Calculated properties

- 2H-TaS2, sheet, 4 layers: r2SCAN work function 6.09 eV [experimental value: TaS2 (P63/mmc): work function = 5.6 eV]